Q: What does r²SCAN give for Li2Au2Si (C2/m, No. 12)?
A: The volume per atom is 15.5 Å3/atom.

Q: What does r²SCAN give for Ru2SiS4 (Fd-3m, No. 227)?
A: The G-modulus is 52 GPa and the elastic modulus is 137 GPa.

Q: What does the learned potential PET-OMATPES, at its own relaxed structure and not DFT's give for RbFeUO5 (C2, No. 5)?
A: The equilibrium volume predicted by a machine-learned interatomic potential is 16.30 Å3/atom, the formation energy ΔEf with structures relaxed and evaluated by a machine-learned interatomic potential is -2.552 eV per atom and the MLIP energy above competing phases (MLIP-relaxed structures) is 55 meV per atom.

Task: estimate the HSE06 result for Rb2SrGe4 (R3m, No. 160).
Answer: ΔEf -0.27 eV per atom

Experimentally, LiMgP (F-43m) has a band gap of 2.43 eV (optical).
Task: estimate the DD-r2SCANH result for LiMgP (P-43m, No. 215).
Answer: calculated Eg 2.76 eV

Q: What does PBE give for NaHCl2 (R-3m, No. 166)?
A: The mass per unit volume is 1.63 g/cm³, the energy above the convex hull of competing phases is 10 meV per atom and the E_coh per atom is 2.73 eV per atom.

Q: What does r²SCAN give for Zr2FeNi3 (R-3m, No. 166)?
A: The total magnetic moment per atom is 0.42 μ_B/atom.

Q: What does PBE give for Ti2CuSb3 (P-4m2)?
A: The B0 is 94 GPa.

Task: estimate the r²SCAN result for PbHgF6 (R-3, No. 148).
Answer: calculated Eg 1.89 eV

Task: estimate the r2SCAN+rVV10 result for OsOCl3 (P4_2/mnm, No. 136).
Answer: mass per unit volume 5.03 g/cm³ and E_coh per atom 3.89 eV per atom

Task: estimate the r2SCAN+U result for LiMn2F6 (P321).
Answer: mass per unit volume 3.76 g/cm³ and energy above the convex hull of competing phases 7 meV per atom

Q: What does r2SCAN+rVV10 give for BaAu2SiS4 (I222)?
A: The mass per unit volume is 5.95 g/cm³, the energy above the convex hull of competing phases is 28 meV per atom and the E_coh per atom is 4.35 eV per atom.